Calculated properties

crystal	space group	theory	result	experimental value
Fe-Co-Ni compound FeCoNi2	No. 119	MACE-MPA-0 (machine-learned potential)	elastic tensor component C44 140.7 GPa; ν (Hill average) 0.290; polycrystalline longitudinal elastic wave velocity v_l 6.083 km s⁻¹; S-wave velocity of the polycrystalline material 3.307 km s⁻¹; Debye temperature Θ_D from the average sound velocity 490.6 K	-
Mn	Fm-3m	rev-vdW-DF2	elastic tensor component C44 173.2 GPa; ν (Hill average) 0.308; polycrystalline longitudinal elastic wave velocity v_l 7.301 km s⁻¹; S-wave velocity of the polycrystalline material 3.845 km s⁻¹; Debye temperature Θ_D from the average sound velocity 581.0 K	Mn (A12, I-43m): Poisson's ratio 0.236, longitudinal speed of sound 5560 m/s; Mn (complex cubic, I-43m): transverse speed of sound 3332 m/s (polycrystal); Mn (cubic, I-43m): Debye temperature 390 K (calorimetric, low-temperature limit)
MnFeNi6	Fm-3m	r²SCAN	elastic tensor component C44 150.5 GPa; maximum site-projected spin moment 3.522 Bohr magnetons; ν (Hill average) 0.275; polycrystalline longitudinal elastic wave velocity v_l 6.267 km s⁻¹; S-wave velocity of the polycrystalline material 3.489 km s⁻¹; Debye temperature Θ_D from the average sound velocity 520.0 K	-
yttrium aluminum indium nitride (Y3Al2InN6)	No. 157	PET-OMat-S (machine-learned potential)	elastic tensor component C44 48.06 GPa; ν (Hill average) 0.336; polycrystalline longitudinal elastic wave velocity v_l 6.219 km s⁻¹; S-wave velocity of the polycrystalline material 3.093 km s⁻¹; Debye temperature Θ_D from the average sound velocity 416.7 K	-
wurtzite zinc sulfide	No. 186	Stillinger-Weber (force field)	elastic tensor component C44 20.40 GPa	C44 28 GPa (single crystal, ultrasonic)
In4GaP3Sb2	No. 160	PET-MAD-S 1.6 (machine-learned potential)	elastic tensor component C44 24.31 GPa; ν (Hill average) 0.295; Vickers hardness H_V from an empirical formula 3.843 GPa; polycrystalline longitudinal elastic wave velocity v_l 4.142 km s⁻¹; S-wave velocity of the polycrystalline material 2.232 km s⁻¹; Debye temperature Θ_D from the average sound velocity 243.9 K	-
Cd5ZnS5Se	P31m	Stillinger-Weber (force field)	elastic tensor component C44 37.33 GPa; ν (Hill average) 0.243; polycrystalline longitudinal elastic wave velocity v_l 4.873 km s⁻¹; S-wave velocity of the polycrystalline material 2.841 km s⁻¹; Debye temperature Θ_D from the average sound velocity 323.3 K	-
Ru3SiGe4	P3m1	PET-MAD-S 1.6 (machine-learned potential)	elastic tensor component C44 28.82 GPa; ν (Hill average) 0.361; polycrystalline longitudinal elastic wave velocity v_l 4.811 km s⁻¹; S-wave velocity of the polycrystalline material 2.244 km s⁻¹; Debye temperature Θ_D from the average sound velocity 289.1 K	-
Fe-Co-Pd compound Fe2CoPd	No. 123	EAM (force field)	elastic tensor component C44 98.71 GPa; ν (Hill average) 0.387; polycrystalline longitudinal elastic wave velocity v_l 4.724 km s⁻¹; S-wave velocity of the polycrystalline material 2.031 km s⁻¹; Debye temperature Θ_D from the average sound velocity 295.5 K	-
Ga-Al-Bi compound GaAlBi2	No. 160	PBEsol	elastic tensor component C44 19.01 GPa; ν (Hill average) 0.284; polycrystalline longitudinal elastic wave velocity v_l 3.259 km s⁻¹; S-wave velocity of the polycrystalline material 1.789 km s⁻¹; Debye temperature Θ_D from the average sound velocity 187.2 K	-
barium lead zirconium oxide (BaPbZr2O6)	No. 123	MACE-MPA-0 (machine-learned potential)	elastic tensor component C44 63.99 GPa; ν (Hill average) 0.288; polycrystalline longitudinal elastic wave velocity v_l 6.159 km s⁻¹; S-wave velocity of the polycrystalline material 3.358 km s⁻¹; Debye temperature Θ_D from the average sound velocity 450.5 K	-
CeHfN2	P4/mmm	PET-OMat-S (machine-learned potential)	elastic tensor component C44 102.3 GPa; ν (Hill average) 0.278; polycrystalline longitudinal elastic wave velocity v_l 5.637 km s⁻¹; S-wave velocity of the polycrystalline material 3.127 km s⁻¹; Debye temperature Θ_D from the average sound velocity 432.4 K	-